{"formula": "trigonal LaAgOTe", "sg": "P3m1", "xc": "HSE06+D3(BJ)", "computed smallest direct gap [eV]": 0.378}
{"formula": "MgCdZn2O4", "sg": "Cm", "xc": "HSE06@PBE", "computed smallest direct gap [eV]": 2.409}
{"formula": "trigonal ordered In0.25Ga0.75N", "sg": "P3m1", "case": "+1% biaxial strain in the (0001) plane, other dimensions held", "xc": "DFT (PBEsol)", "computed smallest direct gap [eV]": 0.646, "measured": "In0.25Ga0.75N (alloy, P63mc): band gap = 2.55 eV (film, 105 nm, 295 K, optical transmission)"}
{"formula": "LiSbTe2", "sg": "P-3m1", "case": "-3% uniaxial strain along [0001], other dimensions held", "xc": "HSE06@PBE", "computed smallest direct gap [eV]": 0.957}
{"formula": "tetragonal PTO", "sg": "P4mm", "case": "+1.5% uniaxial strain along [110], other dimensions held", "xc": "DFT (PBE)", "computed smallest direct gap [eV]": 2.930}
{"formula": "trigonal ordered Mg0.25Cd0.75S0.5Se0.5", "sg": "P3m1", "xc": "HSE06@PBE", "computed smallest direct gap [eV]": 1.905}
{"formula": "orthorhombic Ge2ZrSiO6", "sg": "Pmm2", "xc": "HSE06@PBE", "computed smallest direct gap [eV]": 3.437}
{"formula": "ScAlO3", "sg": "Imma", "xc": "DFT (PBEsol)", "computed smallest direct gap [eV]": 3.496}
{"formula": "orthorhombic Ga3Al3NAs5", "sg": "Pmm2", "case": "+1.6% biaxial strain in the (001) plane, other dimensions held", "xc": "DFT (PBE)", "computed smallest direct gap [eV]": 0.487}
{"formula": "rhombohedral YAlPAs", "sg": "R3m", "xc": "HSE06@PBE", "computed smallest direct gap [eV]": 2.215}
{"formula": "alpha-quartz-type carbon dioxide", "xc": "HSEsol", "computed smallest direct gap [eV]": 8.555}
{"formula": "monoclinic ordered Si0.5Ge0.5", "sg": "Cm", "xc": "TPSS", "computed smallest direct gap [eV]": 0.587}
{"formula": "trigonal Ti2Si3C5", "sg": "P3m1", "case": "+2.4% uniaxial strain along [1-100]", "xc": "DFT (PBE)", "computed smallest direct gap [eV]": 1.149}
{"formula": "tetragonal cesium germanium triiodide (CsGeI3)", "sg": "P4/mbm", "xc": "HSE06+D3(BJ)", "computed smallest direct gap [eV]": 0.972, "measured": "CsGeI3 (R3m): band gap = 1.6 eV"}
{"formula": "orthorhombic barium peroxide (BaO2)", "sg": "Pnma", "case": "at 4.5 GPa", "xc": "LAK", "computed smallest direct gap [eV]": 4.325}
{"formula": "Pb3S2Se", "sg": "C2/m", "xc": "WC", "computed smallest direct gap [eV]": 0.404}
{"formula": "monoclinic Ga2AlP3", "sg": "Cc", "case": "+2.25% uniaxial strain along [001]", "xc": "MS2", "computed smallest direct gap [eV]": 2.368}
{"formula": "CdF2", "sg": "P42/mnm", "xc": "PBE+D4", "computed smallest direct gap [eV]": 2.868, "measured": "CdF2 (Fm-3m): smallest direct gap = 8.4 eV"}
{"formula": "rhombohedral GaAlO3", "sg": "R3c", "case": "-0.75% biaxial strain in the (10-10) plane", "xc": "PBE0@PBE", "computed smallest direct gap [eV]": 6.602, "measured": "GaAlO3 (alloy, R-3c): band gap = 6.45 eV (film, XPS energy-loss onset)"}
{"formula": "tetragonal Ga2PN", "sg": "P-4m2", "xc": "DFT (PBE)", "computed smallest direct gap [eV]": 0.424}
{"formula": "orthorhombic ordered SnS0.75Se0.25", "sg": "Imm2", "xc": "rev-vdW-DF2", "computed smallest direct gap [eV]": 0.508, "measured": "SnS0.75Se0.25 (alloy, orthorhombic, Pnma): smallest direct gap = 1.2 eV (film, UV-Vis transmission)"}
{"formula": "LaYGa2O6", "sg": "P4/mmm", "case": "at 12 GPa", "xc": "GW (G0W0@PBEsol)", "computed smallest direct gap [eV]": 4.695}
{"formula": "monoclinic ordered GeS0.25Se0.75", "sg": "Pm", "case": "-0.8% biaxial strain in the (001) plane", "xc": "HSE06@PBE", "computed smallest direct gap [eV]": 1.437}
{"formula": "Al6PAs3Sb2", "sg": "Pmm2", "case": "-2.4% uniaxial strain along [010]", "xc": "HSE06@PBE", "computed smallest direct gap [eV]": 1.251}
{"formula": "monoclinic Cu3In2AlO6", "sg": "C2/m", "case": "+4.5% uniaxial strain along [001]", "xc": "PBEsol+D3", "computed smallest direct gap [eV]": 1.159}
{"formula": "t-zirconium dioxide", "case": "-1% uniaxial strain along [110]", "xc": "HSE06@PBE", "computed smallest direct gap [eV]": 6.167, "measured": "ZrO2 (tetragonal, P42/nmc): smallest direct gap = 5.87 eV (film, nanostructure, 5 nm layers in Al2O3 nanolaminate, Al2O3 absorption subtracted, optical transmission and reflection)"}
{"formula": "Cu2PbZrSe4", "sg": "Pm", "xc": "HSEsol", "computed smallest direct gap [eV]": 0.705}
{"formula": "cubic Hf5SiN8", "sg": "F-43m", "xc": "revPBE", "computed smallest direct gap [eV]": 1.186}
{"formula": "monoclinic ZrPtS4", "sg": "P2/m", "case": "+6.75% shear strain between [010] and [001]", "xc": "vdW-DF-cx", "computed smallest direct gap [eV]": 0.718}
{"formula": "monoclinic sodium carbonate (Na2CO3)", "sg": "C2/m", "case": "+1% biaxial strain in the (010) plane", "xc": "GLLB-SC", "computed smallest direct gap [eV]": 8.066}
{"formula": "rhombohedral Zn7S4Se3", "sg": "R3m", "case": "+1.5% biaxial strain in the (0001) plane, other dimensions held", "xc": "DFT (PBEsol)", "computed smallest direct gap [eV]": 1.331}
{"formula": "trigonal Ba2SrZr3O9", "sg": "P-3m1", "xc": "HSE06@PBE", "computed smallest direct gap [eV]": 5.259}